Simulation summary

beta-Li3PO4 in Pmn21, -0.75% biaxial strain in the (100) plane; DFT-PBE; cell parameter a 6.184 Å; lattice parameter b 5.235 Å; length of lattice vector c 4.861 Å; crystallographic density Dx 2.444 g/cm³; mean nearest-neighbour (NN) spacing 1.701 Å; minimum first-shell coordination distance d_min of P 1.557 Å [measured: Li3PO4 (Pmn21): a = 6.115, b = 5.239, c = 4.855 Å (diffraction, on the paper's own axes); unstrained Li3PO4 (lithiophosphate, Pmn21): density 2.46 g/cm³ (measured specific gravity)]
trigonal Eu1 Ge1 N2 in P3m1, +2.4% uniaxial strain parallel to [1-100]; DFT-PBEsol; cell parameter a 3.529 Å; length of lattice vector c 5.823 Å; crystallographic density Dx 6.784 g/cm³; mean nearest-neighbour (NN) spacing 1.986 Å; minimum first-shell coordination distance d_min of N 1.810 Å; longest N–neighbour distance in the first coordination sphere 2.139 Å
tetragonal Bi1 O6 Sr2 Ta1 in P4/mmm; DFT-PBE; cell parameter a 4.277 Å; length of lattice vector c 8.563 Å; crystallographic density Dx 7.011 g/cm³; mean nearest-neighbour (NN) spacing 2.248 Å
orthorhombic Co1 Mn1 Ni1 Pd1 in Pmm2, +1% equibiaxial strain in (010); DFT-PBEsol; cell parameter a 2.656 Å; lattice parameter b 3.519 Å; length of lattice vector c 5.251 Å; crystallographic density Dx 9.441 g/cm³; mean nearest-neighbour (NN) spacing 2.468 Å; minimum first-shell coordination distance d_min of Mn 2.422 Å
rhombohedral Fe1 Mn1 O6 Sc2 in R3; DFT-PBE; cell parameter a 5.195 Å; length of lattice vector c 13.99 Å; crystallographic density Dx 4.519 g/cm³; mean nearest-neighbour (NN) spacing 1.989 Å
RbNa7Fe2O6 in C2/m; PBE+U; cell parameter a 11.10 Å; lattice parameter b 4.395 Å; length of lattice vector c 10.98 Å; lattice parameter β (conventional cell) 91.30 deg
rhombohedral Fe3 In1 O6 in R3; DFT-PBEsol; cell parameter a 5.135 Å; length of lattice vector c 13.83 Å; crystallographic density Dx 5.967 g/cm³; mean nearest-neighbour (NN) spacing 1.950 Å; minimum first-shell coordination distance d_min of O 1.927 Å; longest O–neighbour distance in the first coordination sphere 2.262 Å
monoclinic Al1 Ga3 In2 P6 in Cm, +1.5% uniaxial strain parallel to [010]; DFT-PBEsol; cell parameter a 14.63 Å; lattice parameter b 3.993 Å; length of lattice vector c 9.389 Å; crystallographic density Dx 4.103 g/cm³; mean nearest-neighbour (NN) spacing 2.389 Å; minimum first-shell coordination distance d_min of In 2.515 Å
cubic Br3 Li6 N1 in Fm-3m, 8 GPa; DFT-PBEsol; cell parameter a 8.337 Å; crystallographic density Dx 3.385 g/cm³; mean nearest-neighbour (NN) spacing 2.099 Å; minimum first-shell coordination distance d_min of Li 1.816 Å; longest Li–neighbour distance in the first coordination sphere 1.816 Å; ΔV/V -17.26 % [measured: Br3 Li6 N1 (Fm-3m) at ambient pressure: a = 8.895 Å (diffraction)]
tetragonal zirconium titanate in I-4m2, -1% equibiaxial strain in (001); DFT-PBEsol; cell parameter a 3.848 Å; length of lattice vector c 10.29 Å; crystallographic density Dx 4.427 g/cm³; mean nearest-neighbour (NN) spacing 1.975 Å; minimum first-shell coordination distance d_min of Ti 1.963 Å; longest Ti–neighbour distance in the first coordination sphere 1.975 Å [measured: unstrained ZrTiO4 (orthorhombic, Pbcn): density 5.15 g/cm³ (theoretical density from unit cell)]
tetragonal K1 O6 Sc2 Ta1 in P4mm; DFT-PBE; cell parameter a 3.966 Å; length of lattice vector c 8.374 Å; crystallographic density Dx 5.118 g/cm³; mean nearest-neighbour (NN) spacing 2.086 Å
clinopyroxene-type lithium metavanadate, +1.5% uniaxial strain parallel to [001]; DFT-PBEsol; cell parameter a 10.21 Å; lattice parameter b 8.238 Å; length of lattice vector c 5.913 Å; crystallographic density Dx 3.042 g/cm³; mean nearest-neighbour (NN) spacing 1.738 Å; minimum first-shell coordination distance d_min of Li 1.975 Å [measured: LiVO3 (C2/c): a = 10.155, b = 8.421, c = 5.881 Å (powder XRD, on the paper's own axes); unstrained LiVO3 (monoclinic, C2/c): density 3.0005 g/cm³]
tetragonal Li2 O7 Sr1 Ta2 in I4/mmm; DFT-PBE; cell parameter a 3.974 Å; length of lattice vector c 18.50 Å; crystallographic density Dx 6.539 g/cm³; mean nearest-neighbour (NN) spacing 2.049 Å; minimum first-shell coordination distance d_min of Li 2.082 Å; longest Li–neighbour distance in the first coordination sphere 2.082 Å [measured: a = 3.95, c = 18.2 Å (diffraction)]
tetragonal Mo1 Se12 W3 in P4; PBE+D3(BJ); cell parameter a 6.198 Å; length of lattice vector c 11.53 Å; crystallographic density Dx 5.978 g/cm³; mean nearest-neighbour (NN) spacing 2.353 Å; minimum first-shell coordination distance d_min of W 2.251 Å; longest W–neighbour distance in the first coordination sphere 2.459 Å
klockmannite copper monoselenide; DFT-PBEsol; cell parameter a 3.960 Å; length of lattice vector c 17.19 Å; crystallographic density Dx 6.083 g/cm³; mean nearest-neighbour (NN) spacing 2.347 Å; minimum pair distance r_min around Cu sites 2.286 Å [measured: a = 3.94, c = 17.26 Å (hexagonal), density 5.99 g/cm³ (klockmannite (α))]
monoclinic Hf1 Mo2 O8 Ti1 in P2/m, +0.5% uniaxial strain parallel to [001]; DFT (r2SCAN); cell parameter a 4.664 Å; lattice parameter b 3.142 Å; length of lattice vector c 9.402 Å; crystallographic density Dx 6.583 g/cm³; mean nearest-neighbour (NN) spacing 2.002 Å; minimum first-shell coordination distance d_min of O 1.975 Å
Al2WMo in C2/m, -2% biaxial strain in the (001) plane; DFT (r2SCAN); cell parameter a 5.325 Å; lattice parameter b 8.366 Å; length of lattice vector c 2.732 Å; crystallographic density Dx 9.406 g/cm³; mean nearest-neighbour (NN) spacing 2.662 Å; minimum first-shell coordination distance d_min of W 2.662 Å
trigonal Ba2 S6 Ti1 V1 in P-3m1; DFT-PBEsol; cell parameter a 6.669 Å; length of lattice vector c 5.576 Å; crystallographic density Dx 4.375 g/cm³; mean nearest-neighbour (NN) spacing 2.559 Å
tetragonal C1 N2 Nb3 Ta1 in I4mm, 6 GPa; DFT-PBE; cell parameter a 4.391 Å; length of lattice vector c 8.679 Å; crystallographic density Dx 9.917 g/cm³; mean nearest-neighbour (NN) spacing 2.141 Å; mean distance d_avg of the 5 nearest atoms from the Ta site 2.178 Å
monoclinic Gd2 Ru1 Sn2 in C2/m; PBE+U; cell parameter a 11.34 Å; lattice parameter b 4.575 Å; length of lattice vector c 11.01 Å; lattice parameter β (conventional cell) 118.3 deg
rhombohedral Co4 Ge1 Si3 in R3, +3% equibiaxial strain in (0001); DFT-PBEsol; cell parameter a 6.459 Å; length of lattice vector c 7.569 Å; crystallographic density Dx 7.152 g/cm³; mean nearest-neighbour (NN) spacing 2.315 Å; minimum first-shell coordination distance d_min of Co 2.314 Å; longest Co–neighbour distance in the first coordination sphere 2.843 Å
orthorhombic Hf1 Si6 Ti5 in Pmmm, 10 GPa; DFT (r2SCAN); cell parameter a 3.628 Å; lattice parameter b 4.075 Å; length of lattice vector c 11.32 Å; crystallographic density Dx 5.816 g/cm³; mean nearest-neighbour (NN) spacing 2.602 Å; minimum first-shell coordination distance d_min of Ti 2.577 Å
orthorhombic Fe2 Mn1 Ni3 in Pmma, -1.5% uniaxial strain parallel to [001]; DFT-PBE; cell parameter a 5.115 Å; lattice parameter b 2.571 Å; length of lattice vector c 10.56 Å; crystallographic density Dx 8.195 g/cm³; mean nearest-neighbour (NN) spacing 2.521 Å; minimum first-shell coordination distance d_min of Mn 2.535 Å
rhombohedral C1 Ge2 Si2 in R3m, -2% equibiaxial strain in (0001); DFT-PBEsol; cell parameter a 3.525 Å; length of lattice vector c 45.80 Å; crystallographic density Dx 4.315 g/cm³; mean nearest-neighbour (NN) spacing 2.104 Å; minimum first-shell coordination distance d_min of Si 1.898 Å; longest Si–neighbour distance in the first coordination sphere 2.339 Å
trigonal Hf3 S8 V1 in P-3m1, -1% equibiaxial strain in (0001); rVV10; cell parameter a 3.562 Å; length of lattice vector c 23.25 Å; crystallographic density Dx 5.477 g/cm³; mean nearest-neighbour (NN) spacing 2.522 Å; minimum first-shell coordination distance d_min of Hf 2.546 Å; longest Hf–neighbour distance in the first coordination sphere 2.547 Å
NbWSe4 in C2/m, +2% biaxial strain in the (100) plane; PBE+D3(BJ); cell parameter a 25.71 Å; lattice parameter b 3.420 Å; length of lattice vector c 5.919 Å; crystallographic density Dx 7.770 g/cm³; mean nearest-neighbour (NN) spacing 2.558 Å; minimum first-shell coordination distance d_min of Se 2.544 Å
orthorhombic Ga1 In2 Sb3 in Imm2, +2.4% uniaxial strain parallel to [100]; DFT-PBEsol; cell parameter a 4.630 Å; lattice parameter b 13.54 Å; length of lattice vector c 6.290 Å; crystallographic density Dx 5.601 g/cm³; mean nearest-neighbour (NN) spacing 2.717 Å; minimum first-shell coordination distance d_min of Ga 2.649 Å
BaAg2SnSe4 in I222; DFT-PBE; cell parameter a 7.146 Å; lattice parameter b 7.712 Å; length of lattice vector c 8.571 Å; crystallographic density Dx 5.538 g/cm³; mean nearest-neighbour (NN) spacing 2.681 Å; minimum first-shell coordination distance d_min of Ag 2.565 Å [measured: a = 7.115, b = 7.499, c = 8.338 Å (298 K, diffraction, on the paper's own axes), density 5.941 g/cm³ (orthorhombic, X-ray density)]
orthorhombic In6 La1 Ni7 in Ibam; DFT-PBE; cell parameter a 8.050 Å; lattice parameter b 9.411 Å; length of lattice vector c 12.61 Å
h-tungstic oxide in P6/mmm; DFT-PBE; cell parameter a 7.459 Å; length of lattice vector c 3.834 Å; crystallographic density Dx 6.251 g/cm³; mean nearest-neighbour (NN) spacing 1.919 Å [measured: a = 7.298, c = 3.899 Å (powder, diffraction); WO3 (P21/c): density 7.16 g/cm³ (specific gravity)]
Tm3Fe4Si4 in Immm; DFT-PBE; cell parameter a 4.034 Å; lattice parameter b 6.589 Å; length of lattice vector c 13.13 Å
tetragonal niobium(V) oxychloride in P42/mnm; r2SCAN+D3(BJ); cell parameter a 10.92 Å; length of lattice vector c 3.792 Å; crystallographic density Dx 3.160 g/cm³; mean nearest-neighbour (NN) spacing 2.186 Å; minimum first-shell coordination distance d_min of Cl 2.275 Å; longest Cl–neighbour distance in the first coordination sphere 2.562 Å [measured: a = 10.87, c = 3.96 Å (tetragonal), density 3.05 g/cm³]